r²SCAN+rVV10 predicts that La₂Zn₅Sn [Cmcm] has a net magnetization of 0.00 μB/atom.
r²SCAN+rVV10 predicts that MnRh₂Te₄ [C2/m] has a largest local moment of 3.87 μB, a magnetisation μ0M of 0.00 T, a spin polarization ratio at the Fermi energy (absolute value) of 0.00 % and an E(lowest non-FM order) − E(FM) of -4 meV per magnetic atom.
r²SCAN predicts that La2Pd3Au4 [Cmcm] has a net magnetization of 0.00 μB/atom.
r²SCAN predicts that LiPdCdIn [F-43m] has a bulk modulus K of 85 GPa.
r²SCAN predicts that inverse perovskite strontium lithium hydride has a theoretical bandgap energy of 2.42 eV.
r²SCAN+rVV10 gives AgAlTeS [Cc] a minimum interband spacing to the next-higher band over near-edge electron states of 0.39 eV, an effective electron mass mn* in the direction of lowest mass of 0.18 mₑ, an electron effective mass in the heaviest direction of 0.20 mₑ, an energy separation between the CBM and the opposite-spin conduction band edge of 0.00 eV, a splitting between the lowest and next conduction bands at the conduction band minimum of 0.46 eV and a closest approach in energy of the top valence band to the next lower band around the VBM of 0.33 eV.
r²SCAN gives the (0001) surface plane of Dy₂Co₂I [P6₃/mmc] (remark: on the Dy side of (0001), next to Dy) a ΔE‡_diss(NH₃*, r²SCAN) of 0.87 eV, a dissociative adsorption barrier of gas-phase NH₃ (r2SCAN) of 0.03 eV, an adsorption energy ΔE_ads of NH₃ dissociated into neighboring fragments, calculated with r2SCAN of -2.38 eV and a r2SCAN TS energy for NH₃ dissociation relative to the gas-phase molecule and clean surface of 0.028 eV.
r²SCAN+rVV10 gives Cs₂MgBr₄ [I4/mmm] a density of 4.03 g/cm3, an energy relative to the most stable decomposition products of 14 meV/atom and a cohesive energy of 3.27 eV per atom.
r²SCAN predicts that the (1 1 1) surface plane of SrAg₂In₂ [Pnma] has a work function φ of 3.46 eV.
r²SCAN+rVV10 gives Hf₃InN [Pm3̄m] an average volume per atom of 17.5 Å³ per atom.
r²SCAN predicts that the (1 0 2) surface plane of Ti₃VMo [C2/m] has a work function φ of 3.38 eV.
DD-r²SCANH with spin-orbit coupling gives Ag₂MgSiTe₄ [I4̄2m] a theoretical bandgap energy of 1.43 eV.
r²SCAN+rVV10 gives HgPt2S3 [R-3m] a bulk modulus K of 46 GPa.
r²SCAN+rVV10 gives InSbSe [Pbam] an average volume per atom of 30.3 Å³ per atom.
r²SCAN+rVV10 gives LuCoSn [Pnma] an enthalpy of formation of -0.48 eV per atom.
r²SCAN predicts that HgCd₂O₃ [Immm] has a net magnetization of 0.00 μB/atom.
the study of adsorption in HSE06 (starting from r²SCAN's structures) predicts that the (112) surface of YPaO4 [I41/amd] has a HSE06 adsorption energy of CO of -0.20 eV.
r²SCAN gives the point defect V(Zn)⁰ in Mg₃ZnTe₄ [I4̄2m] a change in net spin moment caused by a single vacancy of 2 μB.
r²SCAN gives geikielite (magnesium titanate) [R3̄] an enthalpy of formation of -3.24 eV per atom. In the lab, it shows a formation enthalpy of -1576.2 kJ/mol.
r²SCAN predicts that the point defect Cuᵢ in Mg₂As₂O₇·2H₂O [P2₁/c] has an excess volume of the cell with one added Cu atom over the pristine cell of 11.2 Å^3 and a net cell magnetic moment change ΔM for one added Cu atom of 0.00 μB.
r²SCAN, at 300 K with vibrations predicts that indium titanate [Pnma] has a r2SCAN volume at 300 K including vibrational effects of 12.02 Å³ per atom.
r²SCAN gives In₅S₇ [C2/m] an average volume per atom of 22.9 Å³ per atom.
r²SCAN gives Gd₇LuNb₈O₃₂ [C2] (remark: the magnetic order is undecided) a net magnetization of 0.15 μB/atom.
r²SCAN+rVV10 predicts that the (1 1 0) surface plane of perovskite lanthanum yttrium oxide has a γ_surf of 1.52 J/m2.
r²SCAN predicts that Nb₄V₂Si₅ [Ibam] has a bulk modulus K of 204 GPa.
RPA, on RPBE's structures gives the (1 1 0) surface plane of Ni₄Si [I4/m] an adsorption energy ΔE_ads of H at the random-phase approximation (RPA) level of -0.64 eV.
r²SCAN predicts that Ba4Ti3O10 [Fmm2] has a density of 5.95 g/cm3, an energy relative to the most stable decomposition products of 4 meV/atom and a cohesive energy of 6.32 eV per atom.
r²SCAN gives MgBeSe₂ [I4̄2d] a r2SCAN high-frequency relative permittivity of 4.94.
r²SCAN gives calcium hexaboride [Pm3̄m] an average volume per atom of 10.1 Å³ per atom. In experiments on it, the volume is 10.21 Å³/atom (diffraction).
r²SCAN+U gives NaCa₈SmTi₁₀Si₁₀O₅₀ [P1] a density of 3.69 g/cm3 and an energy relative to the most stable decomposition products of -1 meV/atom.
r²SCAN+rVV10 predicts that a neutral Te vacancy in AgInTe2 [I-42d] has a change in net spin moment caused by a single vacancy of 0.00 μB.
HSEsol predicts that CdAsP [Pna2₁] has an enthalpy of formation of -0.13 eV per atom.